Computed values

Calculations on Ag3Ca3PSb2 in P-62m, no. 189 with BEEF-vdW yield an atomic volume of 24.4 Å³ per atom.
Calculations on Pb5Sn3Ca4Eu2 in C2, no. 5 with MACE-MPA-0 (machine-learned potential) yield an atomic volume of 32.8 Å³ per atom.
With PBEsol, we obtain for Ni4Co2PdPt5 in Imm2, no. 44 an atomic volume of 12.8 Å³ per atom.
With PBEsol, we obtain for GaPdRuZr in I-4m2, no. 119 an atomic volume of 15.5 Å³ per atom.
Calculations on Ir8BaP4 in I4/m, no. 87 with PBEsol yield an atomic volume of 16.2 Å³ per atom.
With r2SCAN, we obtain for SnAl3PdMg3Ge in P-6, no. 174 an atomic volume of 18.7 Å³ per atom.
Calculations on TiPo in P6_3/mmc, no. 194 with PBEsol yield an atomic volume of 22.6 Å³ per atom. In the lab, it shows a volume of 22.66 Å³/atom (diffraction).
With PET-OMat-S (machine-learned potential), we obtain for Cu8CaBaP4 in C2/m, no. 12 an atomic volume of 16.6 Å³ per atom.
With optB88-vdW, we obtain for KLiNb2O6 in R3 an atomic volume of 14.8 Å³ per atom.
With PBEsol, we obtain for BiHfSc in P4/nmm, no. 129 an atomic volume of 23.3 Å³ per atom.
Calculations on Ca2Sc3InO8 in Cm with r2SCAN yield an atomic volume of 12.0 Å³ per atom.
With MACE-MPA-0 (machine-learned potential), we obtain for Ti4HfC5 in I4/m, no. 87 an atomic volume of 10.7 Å³ per atom.